First-principles data

With LDA, we obtain for SbB$_2$N$_3$ (space group P$\bar{6}$m2, #187) an electronic density of states near the Fermi level (within about 0.4 eV) of 0.207 states/eV per atom. Calculations on MnFe2Pt3Ni6 (space group Pmm2) with r²SCAN yield an electronic density of states near the Fermi level (within about 0.4 eV) of 0.509 states/eV per atom, a spin polarisation near the Fermi level of -39.69 % and a largest on-site spin moment of 3.727 μ_B. With vdW-DF-C09, we obtain for FeCoO$_2$ (space group P3m1, #156) (-0.75% uniaxial strain along [0001]) an electronic density of states near the Fermi level (within about 0.4 eV) of 1.054 states/eV per atom, a spin polarisation near the Fermi level of -65.29 % and a largest on-site spin moment of 3.616 μ_B. Calculations on Mn2IrPd (space group C2/m) (+2% biaxial strain in the (001) plane, other dimensions held) with PBE yield an electronic density of states near the Fermi level (within about 0.4 eV) of 0.939 states/eV per atom and a largest on-site spin moment of 3.301 μ_B. Calculations on Sn2Si4C3Ge3 (space group P3m1) with rev-vdW-DF2 yield an electronic density of states near the Fermi level (within about 0.4 eV) of 0.216 states/eV per atom. Calculations on bilayer calcium ruthenate (space group I4/mmm, #139) with optB88-vdW yield an electronic density of states near the Fermi level (within about 0.4 eV) of 0.417 states/eV per atom, a spin polarisation near the Fermi level of -24.49 % and a largest on-site spin moment of 1.331 μ_B. When Ca3Ru2O7 (orthorhombic bilayer Ruddlesden-Popper, Cmc21) is measured, the ordered moment is 1.95 μB (single crystal, for Ru, vibrating sample magnetometry). Calculations on Ta4Nb3C7 (space group R-3m) (-1.5% biaxial strain in the (0001) plane) with PBEsol yield an electronic density of states near the Fermi level (within about 0.4 eV) of 0.329 states/eV per atom, a strain energy E$_s$ of 10.26 meV per atom and a mean in-plane stress σ$_∥$ (positive = tensile) of -9.885 GPa. With PBEsol, we obtain for mu-Nb$_7$Ni$_6$ an electronic density of states near the Fermi level (within about 0.4 eV) of 1.001 states/eV per atom. With WC, we obtain for NbMo (space group I4$_1$/amd, #141) an electronic density of states near the Fermi level (within about 0.4 eV) of 0.655 states/eV per atom. Calculations on MoSeO4 (space group P2/m) (at 7.5 GPa) with LDA yield an electronic density of states near the Fermi level (within about 0.4 eV) of 0.451 states/eV per atom and a largest on-site spin moment of 0.910 μ_B. Calculations on Nb$_4$CP$_3$ (space group P3m1, #156) with LDA yield an electronic density of states near the Fermi level (within about 0.4 eV) of 0.451 states/eV per atom. With rSCAN, we obtain for CaMnN$_2$ (space group P6$_3$/mmc, #194) (no spin) an electronic density of states near the Fermi level (within about 0.4 eV) of 0.972 states/eV per atom. With LDA, we obtain for NiSi (space group Pnma) (on the lattice of TiSi) an electronic density of states near the Fermi level (within about 0.4 eV) of 0.571 states/eV per atom. Calculations on Mo2 Re1 S8 W1 (space group Cm) with PBE+D3(BJ) yield an electronic density of states near the Fermi level (within about 0.4 eV) of 0.237 states/eV per atom. With r²SCAN+rVV10, we obtain for CoNi$_7$SiGe$_7$ (space group Cm, #8) (+2.25% biaxial strain in the (100) plane, other dimensions held) (remark: doubtful: the average over energy may be far from the value at the Fermi level itself, and can even change the other way) an electronic density of states near the Fermi level (within about 0.4 eV) of 0.326 states/eV per atom. Calculations on Hg-1223 (HgBa$_2$Ca$_2$Cu$_3$O$_8$) with r²SCAN (remark: doubtful) yield an electronic density of states near the Fermi level (within about 0.4 eV) of 0.146 states/eV per atom.